According to MACE-MPA-0 (machine-learned potential), Li2MnSiO4 [Fmm2] has a volume of 10.9 Å³ per atom. In experiments on Li2MnSiO4 (Pmn21), the volume is 10.52 Å³/atom (295 K, diffraction).

According to DFT (PBEsol), Y2NiTiO6 [P4/mmm] (remark: not the ground state; doubtful) has a largest single-site spin moment (m_max) of 0.421 μB.

At the r2SCANh level, TiWTe8 [P422] ((001)-plane biaxial strain: +1.2%) shows a theoretical band gap of 0.00 eV.

At the HSE06 hybrid DFT level, Rb4Pd3Ni3S8 [C2] ((001)-plane biaxial strain: +1%) shows a theoretical minimum vertical band gap of 2.434 eV.

According to SevenNet-l3i5+D3(BJ) (machine-learned potential), marcasite-type RuAs2 [Pnnm] (remark: without LO-TO splitting) has an ω_max(Γ) of 308 cm⁻¹.

At the PET-OMat-S+D3(BJ) (machine-learned potential) level, tetragonal PbTiO3 (uniaxially strained by +1.6% along [110]) shows a lowest Γ-point phonon frequency excluding acoustic modes (imaginary reported as negative) of 81.10 cm⁻¹.

According to MACE-MPA-0 (machine-learned potential), YNbO4 [P21/c] has a volume of 13.6 Å³ per atom. Experimentally, YNbO4 (C2/c) has a volume of 12.22 Å³/atom (diffraction).

At the DFT (PBE) level, Pd5In3 [Pbam] ((010)-plane biaxial strain: +0.5%) shows a longest Pd–X distance (X = first-shell neighbor) of 3.399 Å and a (010) out-of-plane strain of -0.485 %.

At the PET-OMat-S (machine-learned potential) level, TiGeO4 [Cmmm] shows a volume of 10.3 Å³ per atom.

At the DFT (PBEsol) level, TiIrO4 [P21/c] (uniaxial strain ∥ [001]: -1.5%, transverse dimensions constant) shows a DOS within ~0.4 eV of EF of 0.373 states/eV per atom, an elastic strain energy of 2.980 meV/atom and a stress along the uniaxial loading direction (positive for tension) of -5.747 GPa.

According to DFT (PBEsol), Th2AsO2I [P4mm] has a modulus of rigidity (Hill average) of 45.69 GPa, a Hill-averaged Young's modulus of 101.3 GPa, a C11 of 162.5 GPa, a C12 of 20.20 GPa and a C13 of 19.32 GPa.

According to DFT (PBE), Ta2Nb2MoRuN6 [P-6] has a volume of 11.5 Å³ per atom.

According to MACE-MPA-0 (machine-learned potential), MnBi2Te4 [R-3m] (remark: doubtful: it includes the strain energy of another functional's geometry) has a ΔHf of -0.23 eV/atom.

At the HSE06 hybrid DFT level, CdSnS2 [P4mm] (at 1 gigapascals) shows a theoretical band gap of 0.00 eV.

According to PET-OMAD-S (machine-learned potential), ordered CuSe0.5Te0.5 [P-6m2] (uniaxial strain ∥ [0001]: +1.6%, transverse dimensions constant) has a lowest Γ-point phonon frequency excluding acoustic modes (imaginary reported as negative) of 90.27 cm⁻¹.

According to DFT (PBEsol), Ba3SrSi8 [Cmmm] (-1.6% biaxial strain in the (001) plane) has a volume of 23.7 Å³ per atom.

According to SevenNet-0 (machine-learned potential), Sr2HfSnO6 [P4/m] (remark: without LO-TO splitting) has an ω_max(Γ) of 728 cm⁻¹.

According to DFT (PBE), ordered In0.8Ga0.2Sb [R3m] (uniaxially strained by +1% along [11-20]) has an average transverse strain of -0.264 %.

According to GFN1-xTB (tight binding), hcp Rh [P63/mmc] (uniaxially strained by +0.5% along [0001]) has a volume of 14.4 Å³ per atom. When unstrained Rh (Fm-3m) is measured, the volume is 13.75 Å³/atom (diffraction).

At the DFT (PBEsol) level, 2H-AlP (at 2 gigapascals) (remark: without LO-TO splitting) shows an ω_max(Γ) of 444 cm⁻¹.

At the GFN1-xTB (tight binding) level, TaW3S8 [Pmm2] (at 2 GPa) shows a volume of 16.3 Å³ per atom.

According to DFT (PBEsol), ScRh6C2Se2 [Pm] (+3% equibiaxial strain in (010), other strain components zero) has an average nearest-neighbour interatomic distance of 2.141 Å, a shortest Sc–X distance (X in the first shell) of 2.488 Å and a longest Sc–X distance (X = first-shell neighbor) of 2.531 Å.

At the MS2 level, GePb3C3Sn [Pm] (remark: doubtful: it includes the strain energy of another functional's geometry) shows a ΔHf of 1.18 eV/atom.

At the DFT (PBE) level, cristobalite-type BPO4 [I-4] (-1.5% uniaxial strain along [110], other dimensions held) shows a low-frequency dielectric constant of 4.9.